Calculated properties

compound  symmetry  case  theory  remark  heat of formation [eV per atom]  expt.
In₃AlAs₄  R3m, No. 160  -  GGA-PBE  -  -0.3  -
SbNbP₂Cl₂  P3m1, No. 156  -  PBE+D3(BJ)  -  -0.3  -
Sn₂SSe  R3̄m, No. 166  R3̄m-ordered, unlike-pair fraction 38%  LAK  doubtful: it includes the strain energy of another functional's geometry  -0.3  -
Al₇As₆Sb  R3m, No. 160  -  GGA-PBEsol  -  -0.4  -
GeHf₂C₂Sn  Imm2, No. 44  -  WC  doubtful: it includes the strain energy of another functional's geometry  0.1  -
Ta₃W₂C₅  R3̄m, No. 166  -  PET-OMat-S (machine-learned potential)  -  -0.3  -
Li₂TaNbO₆  Pmm2, No. 25  -  GGA-PBEsol  -  -2.7  -
CePbAl₂O₆  R32, No. 155  -  SevenNet-l3i5 (machine-learned potential)  -  -2.6  -
FeZnO₂  P6̄m2, No. 187  -  GGA-PBEsol  not the ground state  -1.1  -
Pb₂LaNbO₆  Pmm2, No. 25  -  MACE-MPA-0 (machine-learned potential)  doubtful: it includes the strain energy of another functional's geometry  -2.3  -
Ni₂CuAl  P3m1, No. 156  -  GGA-PBE  -  -0.3  Ni2CuAl (alloy, Pm-3m): formation enthalpy -155.6 kJ/mol (high-temperature direct reaction calorimetry)
Ga₈Te₂Se₅S  P3m1, No. 156  -  PBE+D3(BJ)  -  -0.5  -
SiGe5P8  Pm  -  GGA-PBE  doubtful  0.2  -
SrPbF4  P4/nmm  -  LAK  doubtful: it includes the strain energy of another functional's geometry  -3.5  -
GeBiSbTe₄  I4̄m2, No. 119  -  GGA-PBE  -  0.0  -
HgBe3S2Te2  P3m1  -  PET-OMat-S (machine-learned potential)  -  -0.4  -